| crystal | space group | case | expt. | functional | result |
|---|---|---|---|---|---|
| InTlLa2(212) slab | P4/mmm, tetragonal | - | - | r²SCAN | surface energy σ 0.84 J/m^2 |
| GaNbTi | P6_3/mmc, hexagonal | - | - | r²SCAN | incompressibility 154 GPa |
| Ag8Hg3Ge4WO16 | P1, triclinic | - | - | HSE | calculated smallest valence-to-conduction band separation at the same k-point 0.73 eV |
| ZnNa2P2O7 | P2_1/c, monoclinic | - | - | r²SCAN | incompressibility 34 GPa |
| UZrN2 | R-3m | neutral N vacancy, N-rich | - | r²SCAN | E_f 4.47 eV |
| In2SnTe | I-42d | start: HSE06 | - | G0W0@HSE06 with spin-orbit coupling | G₀W₀ margin of the topological class 0.17 eV; E_inv (G0W0, negative for inverted bands) 0.17 eV |
| yavapaiite-type BaGeP2O8 | - | start: r²SCAN | - | G0W0@r²SCAN | smallest direct quasiparticle gap from G0W0 on top of r2SCAN 8.08 eV; energy difference between the lowest direct and fundamental quasiparticle gaps (G₀W₀, r²SCAN starting point) 0.09 eV |
| Ag10Si3S11 | P-1, triclinic | - | - | the study of doping limits (r²SCAN, against HSE06's band edges) | E_CBM − E_pin for n-type doping 0.93 eV |
| palmierite-type Nb2Ba3O8 | R-3m, rhombohedral | - | - | r²SCAN+rVV10 | net magnetic moment μ 0.00 μ_B/atom |
| NiMgSiO4 | Imma, orthorhombic | - | - | r²SCAN+U | volume per atom 9.3 Å³/atom |
| SeF6 | R-3 | gap: G0W0 | - | the Bethe-Salpeter equation (on r²SCAN's bands) | E_b^BSE (lowest singlet exciton) 4.254 eV; energy offset ΔE of the lowest optically bright exciton from the lowest singlet state 1122 meV; E(first non-dark singlet) − E(S_1) 1122 meV; total oscillator strength f_tot of the first bright exciton 1.20 per nm³; lowest bright exciton oscillator strength for optimally polarised light 1.8 per nm³; exciton singlet–triplet splitting 492.1 meV |
| MgZn7Se8 | F-43m | - | - | r²SCAN | formation energy -0.92 eV atom⁻¹ |
| ZnMg5O6 | C2/m, monoclinic | - | - | r²SCAN for the defects, against the other code's G0W0 band edges | p-type limit of E_F − E_V(G0W0) 0.95 eV; depth of the n-type pinning level below the G₀W₀ quasiparticle CBM 1.81 eV |
| RhMnSm2O6 | P-1, triclinic | ion: Cu, by: interstitial, directions: 1 | - | HSE06 (on a learned potential's structures, which DFT didn't relax again where its forces were small, with any size correction from that potential's own relaxations, and in HSE06's lattice) | lowest barrier to long-range interstitial Cu migration with the HSE06 hybrid functional 1.032 eV |
| Tm3AsS2 | Immm, orthorhombic | - | - | RPBE | N adsorption energy (RPBE) 0.64 eV |
| GaAuZn2O4 | I-42m, tetragonal | - | - | HSE | calculated smallest valence-to-conduction band separation at the same k-point 1.07 eV |
| Al42C18N18S | P31m | no spin | - | r²SCAN | density ρ 3.07 g/cm^3; cohesive energy of the solid 5.44 eV atom⁻¹; N(E_F) 0.133 per eV per atom |
| W2ZrO8 | P-3m1, trigonal | - | W2ZrO8 (P213): volume 17.44 Å³/atom (diffraction) | rev-vdW-DF2 | volume per atom 16.5 Å³/atom |
| V2Mo13 | P-1 | (221) surface | - | r²SCAN | surface energy σ 3.06 J/m^2 |
| ScHBr2(0001) slab | P6_3/mmc, hexagonal | - | - | band alignment (HSE06, as a correction to r²SCAN+rVV10) | HER driving force of conduction-band electrons at pH 7 from HSE06 0.93 eV; HSE06 driving force for water oxidation at pH 7 1.36 eV; HSE06 limiting driving force for water splitting at pH 7 on the most stable surface 0.93 eV |
| Zr2Ba3O7 | I4/mmm, tetragonal | - | - | r²SCAN | formation energy -3.48 eV atom⁻¹ |
| PbHg3Cd8S12 | P1 | - | - | HSEsol | calculated electronic band gap 1.35 eV |
| BeZr3P2(013) slab | Pnma, orthorhombic | - | - | r²SCAN+rVV10 | E_vac − E_F 3.89 eV |
| Sc3Te2Se | C2/m, monoclinic | - | - | r²SCAN+rVV10 | volume per atom 23.5 Å³/atom |